Computed values

With SevenNet-l3i5 (machine-learned potential), we obtain for Cd2Zn2S3Te in R3m (remark: without LO-TO splitting) a maximum zone-center phonon frequency (no LO-TO splitting) of 309 cm⁻¹.

Calculations on InAl4Sb3As2 in I-4m2 with PET-OMAD-S (machine-learned potential) yield a compression modulus of 54 GPa.

With HSE06, we obtain for CsLuRuH6 in F-43m a calculated lowest direct band-gap energy E_dir of 3.183 eV.

Calculations on cubic barium disilicide (uniaxial strain ∥ [001]: +1%) with PBEsol (remark: without LO-TO splitting) yield a maximum zone-center phonon frequency (no LO-TO splitting) of 368 cm⁻¹. Measurements on BaSi2 (orthorhombic, Pnma) find a highest zone-centre phonon of 486 cm⁻¹ (film, Raman microscopy).